CoTaO₃ (space group R3̄, No. 148)
functional: HSE06
maximum site-projected spin moment: 2.210 Bohr magnetons

MoV$_2$S$_5$Te (space group P3m1, trigonal)
functional: HISS
maximum site-projected spin moment: 1.699 Bohr magnetons

GaMn$_2$AgSe$_4$ (space group I-42m, tetragonal), lattice fixed to that of AgCd$_2$GaSe$_4$
functional: AM05
maximum site-projected spin moment: 4.325 Bohr magnetons

PtCoF$_6$ (space group R-3, rhombohedral), biaxial ε$_∥$ = +1.6%, (10-10) plane
functional: r2SCAN
maximum site-projected spin moment: 2.691 Bohr magnetons
strain energy E$_s$: 1.659 meV per atom
mean in-plane stress (negative in compression): 1.358 GPa

RhZnF$_6$ (space group R-3, rhombohedral), biaxial ε$_∥$ = +1.6%, (0001) plane
functional: r2SCAN+rVV10
maximum site-projected spin moment: 0.641 Bohr magnetons

wolframite-type MoNiO$_4$, biaxial ε$_∥$ = -3%, (001) plane
functional: M05
remark: not the ground state
maximum site-projected spin moment: 1.674 Bohr magnetons
expt.: unstrained MoNiO4 (C2/m): ordered moment 1.45 μB (for Ni, 1.5 K, neutron powder diffraction)

α-O (space group C2/m, monoclinic), at 3 GPa
functional: rVV10
maximum site-projected spin moment: 0.644 Bohr magnetons

VTe$_2$ (space group R3m, rhombohedral)
functional: HSE06
maximum site-projected spin moment: 1.498 Bohr magnetons

MnCaF$_6$ (space group R-3, rhombohedral), uniaxial ε_[0001] = -4.5%, ε$_⊥$ = 0
functional: TM
maximum site-projected spin moment: 2.671 Bohr magnetons

MnTe (space group I-4m2, tetragonal)
functional: HSE06
maximum site-projected spin moment: 4.617 Bohr magnetons
expt.: MnTe (P63/mmc): ordered moment 4.62 μB (single crystal, for Mn, 2 K, single-crystal neutron diffraction)

WMnBaO$_6$ (space group P312, trigonal), uniaxially strained by -2% along [11-20]
functional: PBEsol
maximum site-projected spin moment: 2.509 Bohr magnetons
strain energy E$_s$: 2.380 meV per atom
axial stress under uniaxial loading (tensile positive): -2.624 GPa

Mo$_2$MgSe$_4$ (space group Fd-3m, cubic)
functional: HISS
remark: not the ground state
maximum site-projected spin moment: 2.550 Bohr magnetons

CrRbF$_6$ (space group R-3, rhombohedral)
functional: r2SCAN+rVV10
maximum site-projected spin moment: 0.906 Bohr magnetons

yttrium chromite (YCrO₃) (space group R3̄c, #167), on the lattice of LaCrO3
functional: HSE06
maximum site-projected spin moment: 2.476 Bohr magnetons
expt.: unstrained YCrO3 (orthorhombic perovskite, Pnma): ordered moment 3 μB (for Cr, neutron diffraction)

CuMoFr$_2$I$_6$ (space group Fm-3m, cubic), at 1 GPa
functional: PBE0
remark: not the ground state
maximum site-projected spin moment: 2.578 Bohr magnetons

Mn$_3$CaO$_6$ (space group R3, rhombohedral)
functional: TPSS
maximum site-projected spin moment: 4.189 Bohr magnetons

Ga$_2$MnO$_4$ (space group I-4, tetragonal)
functional: AM05
maximum site-projected spin moment: 3.957 Bohr magnetons
expt.: Ga2MnO4 (spinel, Fd-3m): ordered moment 3.6 μB (for Mn, Mn2+ on tetrahedral A sites, neutron diffraction)

SrMnSn (space group P4/nmm), on the lattice of BaMnSn
functional: LDA
maximum site-projected spin moment: 4.131 Bohr magnetons

Ba2VO4 (space group I4/mmm), +3% biaxial strain in the (100) plane
functional: optB86b-vdW+U
maximum site-projected spin moment: 0.987 Bohr magnetons

MnAgCuSiTe$_4$ (space group I-4, tetragonal)
functional: HISS
maximum site-projected spin moment: 4.705 Bohr magnetons

GaMoO$_3$ (space group P2$_1$/m, monoclinic)
functional: PBEsol
remark: not the ground state
maximum site-projected spin moment: 1.853 Bohr magnetons

FePdOTe (space group P4/nmm, tetragonal), at 3 GPa
functional: N12-SX
maximum site-projected spin moment: 3.339 Bohr magnetons

corundum V$_2$O$_3$ (space group R-3c, rhombohedral), biaxial ε$_∥$ = -2%, (10-10) plane
functional: HSE06
maximum site-projected spin moment: 1.650 Bohr magnetons
expt.: unstrained V2O3 (R-3c): ordered moment 1.2 μB (for V)

CoBaSO (space group P2$_1$/m, monoclinic)
functional: vdW-DF-C09
maximum site-projected spin moment: 2.022 Bohr magnetons
expt.: CoBaSO (orthorhombic, BaZnSO type, Cmcm): ordered moment 2.75 μB (for Co, neutron powder diffraction)

PbNiF$_6$ (space group R-3, rhombohedral)
functional: r2SCAN0
maximum site-projected spin moment: 1.825 Bohr magnetons

CrRbS$_2$ (space group R3m, rhombohedral)
functional: SCAN
maximum site-projected spin moment: 3.027 Bohr magnetons

VInCaF$_6$ (space group P312, trigonal), uniaxially strained by -2.25% along [0001]
functional: HSEsol
maximum site-projected spin moment: 1.645 Bohr magnetons
strain energy E$_s$: 0.581 meV per atom
axial stress under uniaxial loading (tensile positive): -0.459 GPa

NiCuGe$_3$O$_8$ (space group Cm, monoclinic), biaxial ε$_∥$ = -0.75%, (100) plane
functional: vdW-DF-C09
maximum site-projected spin moment: 1.538 Bohr magnetons

MoVTe4 (space group P-6m2)
functional: r2SCAN
maximum site-projected spin moment: 1.217 Bohr magnetons

Mn$_2$GeS$_4$ (space group I-42m, tetragonal)
functional: TASK
maximum site-projected spin moment: 4.218 Bohr magnetons
expt.: Mn2GeS4 (orthorhombic, Pnma): ordered moment 4.7 μB (for Mn, 4.2 K)

Cu$_3$As$_2$O$_8$ (space group P-1, triclinic)
functional: r2SCAN
remark: not the ground state
maximum site-projected spin moment: 0.723 Bohr magnetons

NiMgO$_2$ (space group Pmmm, orthorhombic), uniaxial ε_[001] = -4.5%, ε$_⊥$ = 0
functional: DD-RSH-CAM
maximum site-projected spin moment: 1.796 Bohr magnetons